First-principles data

C$_9$H$_9$F$_3$N$_4$O$_4$ (P-1) by r2SCAN+rVV10 -> electron occupation of the 2p subshell per carbon atom 2.2, carbon 2p band centre (filled states only, valence band top at zero) -6.00 eV, electron occupation of the 1s subshell per hydrogen atom 0.6, hydrogen 1s band centre (filled states only, valence band top at zero) -5.84 eV, electron occupation of the 2p subshell per oxygen atom 4.6, oxygen 2p band centre (filled states only, valence band top at zero) -3.69 eV
Bi$_3$LaPd$_3$ (P6$_3$/m) by r2SCAN+rVV10 -> ε$_2$ at 3 eV excluding the intraband (Drude) term 14, ε$_2$ at 5 eV excluding the intraband (Drude) term 8.4
NH$_4$SCN (P2$_1$/c) by r2SCAN+rVV10 -> atomic volume 11.4 A^3/atom; vs experiment: volume 11.88 Å³/atom (diffraction)
EuO$_{12}$P$_4$Rb (P2$_1$/c) by r²SCAN -> ΔE$_f$ -2.56 eV per atom
CuTe (C2/m) by HSE -> calculated band gap 0.00 eV
ClCs$_2$I$_3$Sn (Immm) by r2SCAN with spin–orbit coupling -> spin-splitting energy ΔE (VB) 0.00 meV, linear-in-k valence-band spin-splitting parameter 0.00 eV Å, magnitude of the conduction-band spin splitting 0.00 meV, conduction band spin splitting parameter α$_c$ 0.00 eV Å
PuH2Cl (R-3m) by r2SCAN+rVV10 -> chlorine 3p band centre (filled states only, valence band top at zero) -4.16 eV
AuPt$_4$U (F-43m) by r²SCAN -> magnitude of the U spin magnetic moment with spin-orbit coupling 1.75 Bohr magnetons
Pd$_5$Pt$_5$V$_2$ (C2/m) by r²SCAN -> ΔE$_f$ -0.34 eV per atom
Ni7RhPt2 (P-1) by r²SCAN -> ⟨q$_{Bader}$⟩(Ni) 0.19 e, ⟨q$_{Bader}$⟩(Rh) -0.13 e, ⟨q$_{Bader}$⟩(Pt) -0.60 e
AlPS4 (I222) by r2SCAN+rVV10 shifted to the HSE06 gap -> refractive index extrapolated to infinite wavelength 2.09, electronic part of the relative permittivity (ε$_{el}$) 4.37, n(589 nm) 2.15, Δn(λ → ∞) 0.177, birefringence at 589 nm 0.193, Abbe number 25
Au$_6$GaSnSr$_2$ (Pmmn) by r²SCAN -> density of states at the Fermi level with spin-orbit coupling 0.36 per eV per atom
C$_4$H$_4$N$_6$S$_4$Zn (P2$_1$2$_1$2$_1$) by r2SCAN+rVV10 -> elastic shear modulus 10.4 GPa, elastic modulus (E) 26.2 GPa, transverse contraction ratio 0.26, volumetric mass density 2.20 g cm⁻³, bulk modulus of elasticity 17.8 GPa, universal elastic anisotropy (A$_U$) 0.44
Rh$_3$RuSi$_4$Y$_2$ (P-4m2) by r²SCAN -> electron occupation of the 3p subshell per silicon atom 2.8, E$_F$-referenced center of mass of the occupied Si 3p partial DOS -3.97 eV
C$_{10}$H$_{12}$N$_8$S$_2$Zn (C2/c) by r2SCAN+rVV10 -> atomic volume 11.6 A^3/atom
Dy2Cu(SO4)2(TeO3)2 (P-1) by r2SCAN+U -> mean Dy Bader volume 13.2 Å3, mean Cu Bader volume 8.8 Å3, mean Te Bader volume 17.9 Å3, mean S Bader volume 3.5 Å3, mean O Bader volume 14.4 Å3